r2SCAN+rVV10 gives the (311) face of spinel MgRh2O4 in Fd-3m, cubic (remark: may be polar) a surface energy γ of 2.19 J m⁻².
DFT-r2SCAN predicts that the (001) surface of tetragonal WSi2 in I4/mmm has a surface energy γ of 2.68 J m⁻².
PBEsol interface lineup with HSE06 bulk band edges including spin-orbit coupling gives the B-type CoSi2 contact to 3 × 10²⁰ cm⁻³ doped Si with 1/3 monolayer of Sb in atomic plane 2 an electron barrier Φe of 0.361 eV.
DFT-r2SCAN predicts that BaCaO2 in Pnma, orthorhombic has a V/N of 17.6 Å^3/atom.
DFT-HSE06 gives Na4GeO4 in P-1 a computed minimum direct band gap of 4.75 eV.
DFT-r2SCAN predicts that the (100) surface of RbAu4Sn5 in I-4 has a surface energy γ of 0.40 J m⁻².
DFT-HSE06 predicts that tetragonal SrTiO3 in I4/mcm has a computed minimum direct band gap of 3.39 eV. Measurements on SrTiO3 (I4/mcm) find a band gap of 3.26 eV (perovskite, single crystal, 3 K, optical absorption).
Our DFT code (r2SCAN) predicts that InAs–47% GaAs solid solution with 10^17.3 cm⁻³ Zn doping, grown at 500 °C (anion share 0.2) (remark: an upper limit) has a log10 of the compensating charge density in cm⁻³ of 12.
VASP (PBEsol, Makov-Payne) predicts that S in Al41Ga7N48 has a depth of the thermodynamic transition level ε(+/−) of -0.335 eV and an effective correlation energy U of 0.777 eV.
r2SCAN+rVV10 predicts that the (100) face of Hf2N2Po in P2_1/m, monoclinic has a surface energy γ of 0.86 J m⁻².
RPBE predicts that Os/Ru(0001), 85 °C, 100 Pa (remark: counted from water less hydrogen) has a ΔE(O*) of -0.01 eV.
DFT-r2SCAN predicts that B20 RhSn has a ΔEf of -0.46 eV/atom.
learned potential, on a structure that it relaxed and DFT didn't predicts that the (001) face of Ho2NiTe2 in P-4m2, tetragonal has a MLIP adsorption energy of C (MLIP-relaxed structure, no DFT relaxation) of 3.46 eV, a CH3 adsorption energy from a machine learning potential (structure relaxed with that potential, not DFT) of -0.03 eV and a MLIP adsorption energy of C relative to that of CH3 (MLIP-relaxed structure, no DFT relaxation) of 3.49 eV.
DFT-PBEsol predicts that La2MgGa2 in P4/mbm, tetragonal has a magnetization M of 0.00 μB/atom.
r2SCAN+rVV10 predicts that Bi2HgS4 in C2/m, monoclinic has a V/N of 27.4 Å^3/atom.
vdW-DF-cx gives YCBr in C2/m, monoclinic a magnetization M of 0.00 μB/atom.
r2SCAN+rVV10 gives WGe2 in I4/mmm, tetragonal a computed band gap of 0.00 eV.
r2SCAN+D4 predicts that As2Se in Cmcm, orthorhombic has a V/N of 27.0 Å^3/atom.
rev-vdW-DF2 gives Tm2SiI2 in R-3m, rhombohedral (remark: 4f moments left out) a magnetization M of 0.00 μB/atom.
r2SCAN+rVV10 predicts that NaAg2TaSe4 in I-42m, tetragonal has a ΔEf of -0.68 eV/atom.
DFT-PBE gives the (105) face of LaAlGe in I4_1md, tetragonal a surface energy γ of 0.93 J m⁻².
DFT-r2SCAN predicts that AcCuSi in I4_1md, tetragonal has a ρ of 7.61 g/cm^3, a decomposition energy ΔEd (compound minus competing phases) of 26 meV/atom, a cohesion energy of 4.60 eV/atom and a DOS at the Fermi level of 0.47 per eV per atom.
r2SCAN+rVV10 gives CsCdCl3 in P6_3/mmc, hexagonal a magnetization M of 0.00 μB/atom.
DFT-r2SCAN predicts that Pb2ZnWO6 in Fm-3m, cubic has a V/N of 12.8 Å^3/atom.
DFT-r2SCAN gives PaPd2Sn in Fm-3m, cubic a ρ of 11.69 g/cm^3, a decomposition energy ΔEd (compound minus competing phases) of 33 meV/atom, a cohesion energy of 5.08 eV/atom and a DOS at the Fermi level of 0.47 per eV per atom.
Our DFT code (PBE) gives the Σ5(310) symmetric tilt grain boundary of Mo with segregated B and Be a specific grain-boundary energy of -0.760 J m⁻², a grain-boundary embrittlement energy E_emb of -0.608 eV per solute and a grain-boundary expansion eGB of 0.523 Å.
DFT-r2SCAN gives the (010) surface of PtBeSi in Pnma a surface energy γ of 1.46 J m⁻².
r2SCAN, against HSE06's band edges gives a H interstitial in HgPbP14 in Pnma, orthorhombic an ionization energy of the deepest defect level, measured from the nearer band edge of 0.61 eV, a donor level below the CBM of 0.61 eV and an acceptor level position above Ev of 1.43 eV.
r2SCAN+rVV10 gives BaLuInTe4 in Pnma, orthorhombic a magnetization M of 0.00 μB/atom.
VASP (PBE, rigid bands) predicts that Cl|Si3Ge3|CN at +1% strain with 6×10¹² electrons per cm² has a Stark shift of the band gap of -188 meV.
Our DFT code (PBE) predicts that MgCd3Se4 grown cation-first on In2PAs that is strained by +0.5% (remark: positive if it keeps its carrier in the second material) has a VB offset of 1.10 eV.
DFT-r2SCAN gives EuMg2 in P6_3/mmc, hexagonal (remark: the magnetic order is undecided) a magnetization M of 0.00 μB/atom.